DFT results

* strontium dioxide in P1, #1: r2SCAN volume 15.1 Å3/atom; vs measured: SrO2 (I4/mmm): volume = 13.76 Å³/atom (diffraction)
* Pb9Ti5O28 in Cmmm, #65: r2SCAN+U+rVV10 volume 12.6 Å3/atom
* NbNi2As3 in P-6m2, #187: r2SCAN+rVV10 volume 15.1 Å3/atom
* SnSi5 in P2/m: r2SCAN volume 22.0 Å3/atom
* ScRh3O6 in P2/c, #13, nonmagnetic calculation: r2SCAN volume 10.8 Å3/atom
* TmYMn2C2 in P-4m2, #115: r2SCAN volume 16.1 Å3/atom
* Ta3CoB4 in P21/m: r2SCAN volume 10.3 Å3/atom
* ReMnGe2 in P21, #4: r2SCAN volume 14.4 Å3/atom
* (NO2)2Zr4(NO3)(PO4)2F11 in P1, #1: r2SCAN volume 19.5 Å3/atom
* Ti5Fe3Rh5Sn5 in I-4m2, #119: LDA volume 15.5 Å3/atom
* BaSn2Sb2 in Pnma, #62: r2SCAN+rVV10 volume 33.9 Å3/atom
* PdGa2O3 in Cm, #8: r2SCAN volume 11.3 Å3/atom
* YNi4PSe4 in C2/m, #12: r2SCAN+rVV10 volume 18.2 Å3/atom
* copper iron diselenide in P-42m, #111: r2SCAN volume 20.6 Å3/atom; vs measured: CuFeSe2 (P-42c): volume = 21.12 Å³/atom (diffraction)
* ZrNb2O6 in P42/mnm, #136: HSE06 volume 12.1 Å3/atom
* Pd3InAs3 in Pca21, #29: r2SCAN+rVV10 volume 17.9 Å3/atom
* TiCu4As2P2 in R-3m: r2SCAN+rVV10 volume 15.6 Å3/atom
* BaFe2TiO6 in R3m: r2SCAN+U volume 11.8 Å3/atom
* MgFeAlSbTe3 in Pc, #7: r2SCAN volume 30.7 Å3/atom
* LiV6O15 in Cm, #8: r2SCAN volume 12.1 Å3/atom
* KC12(PF6) in P-1, #2: r2SCAN+rVV10 volume 12.3 Å3/atom
* Be15SiB2C6 in Pmmn, #59: r2SCAN volume 7.2 Å3/atom
* MgVBe2 in P21/m, #11: r2SCAN volume 13.0 Å3/atom
* MnNb2N3 in Cmcm: r2SCAN volume 10.4 Å3/atom
* FeHf2ZrN5 in Pbam, #55: r2SCAN volume 12.7 Å3/atom
* Co2FeAl in P4/mmm, #123: r2SCAN volume 11.4 Å3/atom
* Bi3O2S2F in I4mm, #107: r2SCAN+rVV10 volume 18.8 Å3/atom
* WMn2Al2Si4 in I4/mmm, #139: r2SCAN volume 12.5 Å3/atom
* Zn3In2N4 in R-3m, #166: r2SCAN volume 14.2 Å3/atom
* Mn13Pd7Ga in Imm2: r2SCAN volume 14.7 Å3/atom
* ZnAl2SnO6 in P1: r2SCAN+rVV10 volume 10.3 Å3/atom
* Ir2MnSn in I-4m2, #119: r2SCAN volume 15.5 Å3/atom